nickel zinc indium antimonide (NiZnInSb) [P3m1] by DFT-PBE -> V/N 19.8 Å^3/atom
NdFeAgSi3 [P-6m2] by PET-OMat-S (machine-learned potential) -> V/N 16.6 Å^3/atom
cobalt nickel silicide (CoNiSi4) [R-3m] by SevenNet-0 (machine-learned potential) -> V/N 13.1 Å^3/atom
KLaTiNbO6 [F-43m], external pressure of 2.5 GPa by PET-OMat-S (machine-learned potential) -> V/N 12.7 Å^3/atom
ordered YBiSe1.5Te1.5 [Cm], biaxial ε∥ = -1.5%, (100) plane by PBE+D3(BJ) -> V/N 29.8 Å^3/atom
Ga5AsSb4 [Imm2], -1.5% uniaxial strain along [100] by DFT-PBE -> V/N 28.5 Å^3/atom
gold lead tin phosphide (Au4PbSnP4) [Amm2] by PET-MAD-S 1.6 (machine-learned potential) -> V/N 20.9 Å^3/atom
intermetallic Ru3Cu2NiAl6 [Cmmm], under uniaxial strain of -3.6% in the [010] direction by DFT-PBEsol -> V/N 12.7 Å^3/atom
W, biaxial ε∥ = +2%, (001) plane by spline MEAM (force field) -> V/N 16.6 Å^3/atom; vs observed: unstrained W (Im-3m): volume = 15.85 Å³/atom (diffraction)
bismuth ruthenium iron oxide (Bi2RuFeO6) [R3], biaxial ε∥ = +1.6%, (0001) plane by DFT-PBE -> V/N 12.9 Å^3/atom
GaAlN2 [P3m1], +2% uniaxial strain along [0001] by DFT (LDA) -> V/N 10.8 Å^3/atom
lead tin telluride (PbSn4Te5) [I4/mmm], biaxial ε∥ = +1%, (100) plane by rSCAN -> V/N 33.4 Å^3/atom